DFT results

Measurements on InSb (F-43m) find a Knoop hardness of 2.16 GPa, a longitudinal speed of sound of 3.59 km/s (293 K), a transverse speed of sound of 1.91 km/s (293 K) and a Debye temperature of 200 K (zincblende, 0 K).
Q: What does PBEsol give for InSb-I?
A: The hardness (Vickers, empirical estimate) is 2.994 GPa, the longitudinal wave speed c<sub>L</sub> in a polycrystal is 3.496 km/s, the transverse acoustic velocity v<sub>T</sub> in polycrystalline form is 1.871 km/s and the θ<sub>D</sub> from elastic constants is 190.8 K.

Measurements on CrN (Fm-3m) find a volume of 8.92 Å³/atom (diffraction).
Q: What does PET-OMAD-S (machine-learned potential) give for CrN (P63/mmc)?
A: The mean atomic volume is 7.8 Å3/atom.

Q: What does PET-OMAD-S+D3(BJ) (machine-learned potential) give for chalcopyrite ZnSnP<sub>2</sub> (+1.6% (100) biaxial strain)?
A: The elastic strain energy is 3.217 meV/atom and the average in-plane stress (σ<sub>xx</sub> + σ<sub>yy</sub>)/2 (tensile > 0) is 1.472 GPa.

Q: What does HSE06 give for RbScCuN<sub>2</sub> (#115)?
A: The net magnetization is 0.20 μB/atom.

Q: What does WC give for Hf3ZrO8 (P-4m2)?
A: The m<sub>e</sub>* is 0.87 m_0.

Q: What does PBEsol give for ordered Hf<sub>0.75</sub>Zr<sub>0.25</sub>C (#221)?
A: The mean atomic volume is 12.3 Å3/atom.

Task: estimate the LDA result for ordered CdTe<sub>0.75</sub>S<sub>0.25</sub> (#8).
Answer: mean atomic volume 31.1 Å3/atom

Experiment gives WO3 (P21/c) a smallest direct gap of 3.5 eV (direct optical gap, photoelectrochemical).
Q: What does HSE06@PBE give for WO<sub>3</sub> (#221)?
A: The theoretical minimum direct energy gap is 3.205 eV.